According to PET-MAD-S 1.6+D3(BJ) (machine-learned potential), F5Sb (P6_3/mmc) has a volume of 16.0 A^3/atom. According to DFT-PBEsol, Al2GaIn3N6 (P3m1) has a volume of 13.1 A^3/atom. At the DFT-PBE level, Ru2TiW (P4/mmm) shows a volume of 14.8 A^3/atom. According to DFT-PBE, Co2Pd4Si3 (Amm2) (spins ferromagnetic) has a volume of 13.3 A^3/atom. At the DFT (r2SCAN) level, CaCd2Sb2 (P-3m1) (remark: without LO-TO splitting) shows a highest optical phonon frequency at Γ of 167 cm⁻¹. At the DFT-PBE level, AgMgTiTl (F-43m) (on the lattice of MgHfAgTl) shows a computed band gap of 0.00 eV. According to BKS (force field), SiO2 (I41/amd) (-2.4% uniaxial strain along [100], other dimensions held) (remark: without LO-TO splitting) has a highest optical phonon frequency at Γ of 1080 cm⁻¹. Measurements on unstrained SiO2 (P42/mnm) find a highest zone-centre phonon of 966.2 cm⁻¹ (Raman). At the DFT-PBE level, KO3Ta (Pm-3m) (+2.4% biaxial strain in the (111) plane) shows a volume of 13.4 A^3/atom. Experimentally, unstrained KO3Ta (Pm-3m) has a volume of 12.69 Å³/atom (298 K, diffraction). At the SevenNet-0 (machine-learned potential) level, BiKTe2 (R-3m) shows a volume of 38.1 A^3/atom. According to optB88-vdW, Ge2TaV (R-3m) (on the lattice of VTaSi2) has a computed band gap of 0.00 eV. According to DFT-PBEsol, Ga4In3P7 (R3m) has a formation energy of -0.28 eV/atom. At the DFT-PBE level, tetragonal perovskite BaO3Ti shows a volume of 13.4 A^3/atom. Experiment gives it a volume of 12.85 Å³/atom (diffraction). At the HSE06@PBE level, Al2GaInO6 (Cm) (+3% biaxial strain in the (010) plane, other dimensions held) shows a computed min. direct gap of 4.251 eV. According to DFT (LDA), CuGaO2 (R3m) (+2.4% biaxial strain in the (10-10) plane) has a unit-cell edge length c of 15.71 Å, a ρ of 5.882 g/cm^3, a mean nearest-neighbor separation of 1.882 Å, a shortest Ga–neighbor distance in the first coordination shell of 1.836 Å, a maximum first-shell bond length around gallium of 1.951 Å and an out-of-plane strain normal to (10-10) of -2.763 %. As measured, unstrained CuGaO2 (R-3m) has a density of 6.034 g/cm³ (X-ray). According to PET-OMat-S (machine-learned potential), N2NbTa (P-6) has a lowest zone-center optical phonon frequency (negative if imaginary) of 164.9 cm⁻¹. At the DFT-PBE level, MoO6W (Pmm2) shows a volume of 14.4 A^3/atom. According to PET-OMAD-S+D3(BJ) (machine-learned potential), Cu2Al2S3Se (C2) has a lowest zone-center optical phonon frequency (negative if imaginary) of 61.52 cm⁻¹. At the mBJ level, GeO4Si (P2_1/c) (+1.5% biaxial strain in the (001) plane) shows an electron effective mass m* of 0.40 m_0. According to DFT (r2SCAN), Cd6SSeTe4 (C222) has a computed min. direct gap of 0.997 eV. According to DFT (r2SCAN), hexagonal B2Ta has a volume of 9.1 A^3/atom. As measured, B2Ta (P6/mmm) has a volume of 8.93 Å³/atom (diffraction). According to MACE-MPA-0 (machine-learned potential), N2SiZn (P3m1) (+2.25% biaxial strain in the (0001) plane, other dimensions held) has an E(ε) − E(0) of 12.87 meV atom⁻¹ and a direction-averaged in-plane stress σip (positive for tension) of 8.077 GPa. According to DFT (r2SCAN), K2O4VZn (Cmc2_1) has a maximum local spin moment of 0.940 Bohr magnetons. At the rev-vdW-DF2 level, O8Sn7Zn (Cm) (+1% uniaxial strain along [100]) shows an electron effective mass m* of 0.48 m_0. According to PET-OMat-S+D3(BJ) (machine-learned potential), Ga3InSSe3 (P3m1) (at 4 GPa) has a volume of 22.5 A^3/atom. According to DFT-PBE, 2H-AsGa has a formation energy of -0.34 eV/atom. When AsGa (F-43m) is measured, the formation enthalpy is -71 kJ/mol (298 K). At the DFT-PBE level, RbLiSO (P3m1) shows a ρ of 2.485 g/cm^3, a mean nearest-neighbor separation of 2.133 Å, a unit-cell edge length a of 4.628 Å, a unit-cell edge length c of 10.12 Å and a mean first-shell distance at the Rb site of 3.102 Å. According to r2SCAN+rVV10, cubic perovskite BaO3Zr has a computed band gap of 3.72 eV. When it is measured, the band gap is 5.1 eV (powder, UV-vis diffuse reflectance). At the DFT-PBE level, LaNdO3 (P3m1) (+0.5% biaxial strain in the (0001) plane) shows a net magnetic moment μ of 0.60 Bohr magnetons per atom. At the hybrid DFT (HSE06) level, Cd4SSe2Te (P3m1) (+2% biaxial strain in the (0001) plane, other dimensions held) shows a computed band gap of 0.67 eV. According to DFT-PBE, NbO6Sr2Ti (P4/mmm) (+1.5% shear strain between [110] and [001]) has a computed band gap of 0.00 eV. At the DFT-PBEsol level, BaPbZr2O6 (Amm2) (-3% biaxial strain in the (100) plane, other dimensions held) shows an E(ε) − E(0) of 34.05 meV atom⁻¹ and a direction-averaged in-plane stress σip (positive for tension) of -13.18 GPa. According to MACE-MPA-0 (machine-learned potential), GeO8Si2Ti (Immm) (remark: without LO-TO splitting) has a highest optical phonon frequency at Γ of 864 cm⁻¹.